## Mo3Rh (Pm-3n), +1.5% biaxial strain in the (110) plane, other dimensions held
MACE-MPA-0 (machine-learned potential) results
strain energy: 11.70 meV/atom
mean in-plane stress σ$_∥$ (positive = tensile): 7.680 GPa

## ordered Rb$_{0.5}$Na$_{2.5}$As (Immm, No. 71)
MACE-MPA-0 (machine-learned potential) results
compression modulus: 17 GPa

## potassium tetratitanate (K$_2$Ti$_4$O$_9$) (C2/m, No. 12), -1.2% uniaxial deformation along [010]
r2SCAN meta-GGA results
strain energy: 1.089 meV/atom
σ (uniaxial, tension positive): -2.192 GPa

## V$_8$Ga$_4$BC$_3$ (R3m, No. 160), (0001) in-plane biaxial strain of -0.8%
PET-MAD-S 1.6 (machine-learned potential) results
mean atomic volume: 11.8 Å³/atom

## Cs4RbAuO2Te (P4/mmm)
r2SCAN meta-GGA results
elastic modulus C$_{33}$: 44.84 GPa
elastic modulus C$_{44}$: 6.52 GPa
ν (Hill average): 0.313
polycrystalline longitudinal sound velocity: 2.593 km/s
transverse acoustic velocity v$_T$ in polycrystalline form: 1.353 km/s
θ$_D$ from the mean sound velocity: 133.8 K

## ordered Zr$_{0.25}$Ti$_{0.75}$O$_2$ (Pm, No. 6), -2.4% uniaxial deformation along [010]
HSE06 hybrid DFT results
calculated E$_g$^dir: 4.369 eV

## ordered Pb$_2$MgSe$_{2.5}$Te$_{0.5}$ (P$\bar{3}$m1, No. 164), (11$\bar{2}$0) in-plane biaxial strain of +2.4%
GGA-PBEsol results
mean atomic volume: 27.4 Å³/atom

## VHfS$_4$ (I$\bar{4}$, No. 82), FM spin arrangement
PBEsol+SOC results
remark: doubtful: the average over energy may be far from the value at the Fermi level itself, and can even change the other way
DOS near E$_F$ (about ±0.4 eV): 0.498 states/eV per atom

## ordered Hf$_{0.5}$Zr$_{0.5}$Nb$_2$MoC$_3$ (Pm, No. 6)
r2SCAN meta-GGA results
theoretical density: 8.557 g/cm3
avg. NN distance r$_{NN}$: 2.202 Å
a: 5.436 Å
cell length b: 3.139 Å
c-axis lattice parameter: 10.45 Å
cell angle beta (conventional cell): 100.0 °

## zinc telluride (ZnTe) (R3m, No. 160)
optB88-vdW results
calculated bandgap: 1.23 eV
experiment: ZnTe (cubic, F-43m): band gap = 2.28 eV (300 K, direct)

## Ti$_2$Cu$_3$ (Cmcm, No. 63), shear strain of +3% between the [001] and [100] directions
r2SCAN meta-GGA results
calculated bandgap: 0.00 eV

## Mg4La2NdPd4 (Immm), on the lattice of Mg4La2NdAg4
GGA-PBEsol results
net magnetization: 0.34 Bohr magnetons per atom

## Si$_2$SO$_3$ (P1, No. 1), P1 site ordering, fraction of unlike pairs = 42%
r2SCAN meta-GGA results
mean atomic volume: 16.6 Å³/atom

## InAlNSb (Pmc2$_1$, No. 26)
GGA-PBEsol results
mean atomic volume: 20.1 Å³/atom

## AlHf$_2$NbO$_8$ (I$\bar{4}$m2, No. 119), (001) in-plane biaxial strain of -2.4%
AM05 results
mean atomic volume: 11.6 Å³/atom

## plutonium monoantimonide (PuSb) (P4/mmm, No. 123)
PET-OMat-S (machine-learned potential) results
min. optical phonon freq. at Γ (imag. as negative): 90.60 cm-1

## TlRuCrO$_6$ (P312, No. 149)
r2SCAN meta-GGA results
theoretical density: 7.145 g/cm3
avg. NN distance r$_{NN}$: 1.960 Å
a: 5.086 Å
c-axis lattice parameter: 4.704 Å
average Ru-site bond length (6 nearest neighbors): 1.933 Å

## SrCd$_6$Zn$_4$ (P$\bar{6}$m2, No. 187)
GGA-PBEsol results
mean atomic volume: 20.3 Å³/atom

## Mo2Re2S3Te5 (P3m1), at 1 GPa
r2SCAN meta-GGA results
net magnetization: 0.08 Bohr magnetons per atom

## CrP2Se6 (R3), -3% biaxial strain in the (0001) plane
GAM results
net magnetization: 0.23 Bohr magnetons per atom

## FrCrSe$_2$ (R$\bar{3}$m, No. 166)
GGA-PBEsol results
formation enthalpy: -0.69 eV per atom

## CaIrO3-type magnesium metasilicate
GGA-PBEsol results
mean atomic volume: 8.2 Å³/atom
experiment: MgSiO3 (Pbca): volume = 10.41 Å³/atom (diffraction)

## Ba$_2$CoCuN$_2$ (Pmmm, No. 47)
r2SCAN meta-GGA results
remark: doubtful: it includes the strain energy of another functional's geometry
formation enthalpy: -0.44 eV per atom

## Ti$_5$Ir$_6$Al (Immm, No. 71)
vdW-DF3-opt2 results
mean atomic volume: 14.6 Å³/atom